{"compound": "tetragonal Ta8Ga intermetallic", "space_group": "I4/mmm, #139", "method": "PET-OMat-S (machine-learned potential)", "remark": "without LO-TO splitting", "highest zone-center phonon frequency [cm⁻¹]": 183}
{"compound": "monoclinic IrRhAl4 intermetallic", "space_group": "C2/m, #12", "method": "HSE06", "remark": "without LO-TO splitting", "highest zone-center phonon frequency [cm⁻¹]": 445}
{"compound": "Cu2CrO2", "space_group": "P-3m1", "method": "r2SCAN", "remark": "not the ground state; without LO-TO splitting", "highest zone-center phonon frequency [cm⁻¹]": 631}
{"compound": "monoclinic Cu4Zr2Se3S3", "space_group": "Cm, #8", "method": "r2SCAN", "remark": "without LO-TO splitting", "highest zone-center phonon frequency [cm⁻¹]": 364}
{"compound": "orthorhombic InGa3AsBi3", "space_group": "Amm2, #38", "system": "+1% biaxial strain parallel to (001)", "method": "PBEsol", "remark": "without LO-TO splitting", "highest zone-center phonon frequency [cm⁻¹]": 210}
{"compound": "hexagonal ZrAuCu intermetallic", "space_group": "P-6m2, #187", "method": "EAM (force field)", "remark": "without LO-TO splitting", "highest zone-center phonon frequency [cm⁻¹]": 167}
{"compound": "B1 tantalum monocarbide", "method": "r2SCAN", "remark": "without LO-TO splitting", "highest zone-center phonon frequency [cm⁻¹]": 541}
{"compound": "rhombohedral La2NiGa intermetallic", "space_group": "R3m, #160", "method": "MACE-MPA-0 (machine-learned potential)", "remark": "doubtful: it relaxed to a cell whose proportions differ from the given one's by over 8%; without LO-TO splitting", "highest zone-center phonon frequency [cm⁻¹]": 162}
{"compound": "Cs2CuPbF6", "space_group": "Fm-3m", "method": "r2SCAN", "remark": "doubtful: the result may have an error that comes from the set-up or the analysis; without LO-TO splitting", "highest zone-center phonon frequency [cm⁻¹]": 347}
{"compound": "gamma-tungstic oxide", "system": "-1% strain applied along the [100] axis", "method": "PET-OMat-S (machine-learned potential)", "remark": "without LO-TO splitting", "highest zone-center phonon frequency [cm⁻¹]": 1012}
{"compound": "orthorhombic zirconium molybdenum tungsten silicide Zr3MoW2Si3", "space_group": "Amm2, #38", "method": "PET-OMat-S (machine-learned potential)", "remark": "without LO-TO splitting", "highest zone-center phonon frequency [cm⁻¹]": 414}
{"compound": "tetragonal aluminum copper nitride AlCuN", "space_group": "P4/nmm, #129", "system": "at 12 gigapascals", "method": "HSE06", "remark": "without LO-TO splitting", "highest zone-center phonon frequency [cm⁻¹]": 706}
{"compound": "Zr3VC2N2", "space_group": "R-3m", "method": "PET-OMat-S (machine-learned potential)", "remark": "not the ground state; without LO-TO splitting", "highest zone-center phonon frequency [cm⁻¹]": 636}
{"compound": "monoclinic Cu4SnGeS6", "space_group": "Cm, #8", "system": "under biaxial strain of +3% in the (100) plane, other dimensions fixed", "method": "PBEsol", "remark": "without LO-TO splitting", "highest zone-center phonon frequency [cm⁻¹]": 333}
{"compound": "rhombohedral indium gallium zinc oxide (InGaZnO4)", "space_group": "R3m, #160", "system": "+1% biaxial strain parallel to (0001)", "method": "PBEsol", "remark": "without LO-TO splitting", "highest zone-center phonon frequency [cm⁻¹]": 625}
{"compound": "cubic rubidium iodide (RbI)", "space_group": "F-43m, #216", "method": "PBEsol", "remark": "without LO-TO splitting", "highest zone-center phonon frequency [cm⁻¹]": 77, "observed": "RbI (Fm-3m): highest zone-centre phonon = 76 cm⁻¹ (film, far-infrared transmission)"}
{"compound": "Co2AlGe", "space_group": "P4/mmm", "method": "GAM", "remark": "without LO-TO splitting", "highest zone-center phonon frequency [cm⁻¹]": 378}
{"compound": "tetragonal HfZr3Ni2 intermetallic", "space_group": "P4mm, #99", "method": "PET-OMat-S (machine-learned potential)", "remark": "without LO-TO splitting", "highest zone-center phonon frequency [cm⁻¹]": 209}
{"compound": "hexagonal cadmium(II) selenide", "system": "+1.6% biaxial strain parallel to (11-20)", "method": "r2SCAN", "remark": "without LO-TO splitting", "highest zone-center phonon frequency [cm⁻¹]": 179}
{"compound": "tetragonal Cs2SeCl4Br2", "space_group": "I4/mmm, #139", "method": "WC", "remark": "without LO-TO splitting", "highest zone-center phonon frequency [cm⁻¹]": 277}
{"compound": "tetragonal Ta3Ni intermetallic", "space_group": "P4/mmm, #123", "method": "PBEsol", "remark": "without LO-TO splitting", "highest zone-center phonon frequency [cm⁻¹]": 188}
{"compound": "NbTi3", "space_group": "I4/mmm", "method": "PBEsol", "remark": "without LO-TO splitting", "highest zone-center phonon frequency [cm⁻¹]": 253}
{"compound": "monoclinic Ba3In2As3P", "space_group": "C2, #5", "method": "PBEsol", "remark": "without LO-TO splitting", "highest zone-center phonon frequency [cm⁻¹]": 295}
{"compound": "triclinic In2Se5S", "space_group": "P1, #1", "system": "+1% strain applied along the [001] axis", "method": "HSE06+D3(BJ)", "remark": "without LO-TO splitting", "highest zone-center phonon frequency [cm⁻¹]": 310}
{"compound": "orthorhombic rhodium gallium sulfide RhGaS", "space_group": "Pmn2_1, #31", "method": "PET-OMat-S (machine-learned potential)", "remark": "without LO-TO splitting", "highest zone-center phonon frequency [cm⁻¹]": 381}
{"compound": "orthorhombic SnGeO4", "space_group": "Pmmm, #47", "system": "+4.5% [100] uniaxial strain, lateral dimensions fixed", "method": "PBEsol", "remark": "without LO-TO splitting", "highest zone-center phonon frequency [cm⁻¹]": 780}
{"compound": "trigonal InAlBSb3", "space_group": "P3m1, #156", "method": "r2SCAN", "remark": "without LO-TO splitting", "highest zone-center phonon frequency [cm⁻¹]": 525}
{"compound": "monoclinic magnesium lead tin telluride MgPbSn2Te4", "space_group": "P2/m, #10", "method": "PET-MAD-S 1.6 (machine-learned potential)", "remark": "without LO-TO splitting", "highest zone-center phonon frequency [cm⁻¹]": 164}
{"compound": "tetragonal rubidium potassium lithium selenide RbKLi2Se2", "space_group": "P4mm, #99", "system": "+3% biaxial strain parallel to (110)", "method": "LDA", "remark": "without LO-TO splitting", "highest zone-center phonon frequency [cm⁻¹]": 364}
{"compound": "tetragonal Mn2CoZn intermetallic", "space_group": "P4mm, #99", "method": "HSE12s", "remark": "doubtful; without LO-TO splitting", "highest zone-center phonon frequency [cm⁻¹]": 211}
{"compound": "rhombohedral Zr2Ir3Cd2 intermetallic", "space_group": "R-3m, #166", "system": "+1.2% strain applied along the [1-100] axis", "method": "PET-OMat-S (machine-learned potential)", "remark": "without LO-TO splitting", "highest zone-center phonon frequency [cm⁻¹]": 192}
{"compound": "antiperovskite Sr3SnO", "system": "-1.6% strain applied along the [001] axis", "method": "r2SCAN", "remark": "without LO-TO splitting", "highest zone-center phonon frequency [cm⁻¹]": 278}